Simulation summary

| Compound | Space group | System | observed | Method | Remark | Highest Γ-point phonon frequency [cm⁻¹] |
|---|---|---|---|---|---|---|
| CuPt-ordered In₀.₅Ga₀.₅P | R3m | under 4.5 GPa pressure | In0.5Ga0.5P (alloy, F-43m) at ambient pressure: highest zone-centre phonon 372 cm⁻¹ (infrared transmission) | PET-OMat-S+D3(BJ) (machine-learned potential) | without LO-TO splitting | 381 |
| InBPSb | Pmm2 | - | - | PBEsol | without LO-TO splitting | 763 |
| Bi₂O₂Se | I4/mmm | +1.5% strain along [001], no Poisson relaxation | - | PBE | without LO-TO splitting | 414 |
| YNbO4 | P-4m2 | - | YNbO4 (M fergusonite (monoclinic), C2/c): highest zone-centre phonon 815 cm⁻¹ (powder, Raman-active modes only, Raman spectroscopy) | SevenNet-0 (machine-learned potential) | without LO-TO splitting | 633 |
| ZrTiO4 | C2/m | - | ZrTiO4 (alloy, Pbcn): highest zone-centre phonon 799 cm⁻¹ (Raman spectroscopy) | rigid-ion Morse (force field) | without LO-TO splitting | 987 |
| cubic AlLaO₃ | - | - | - | PBEsol | without LO-TO splitting | 679 |
| anti-Ruddlesden-Popper Sr₄Sb₂O | I4/mmm | - | - | SevenNet-0 (machine-learned potential) | without LO-TO splitting | 282 |
| Pd₂Si | P6₃/mmc | - | - | PBE | without LO-TO splitting | 311 |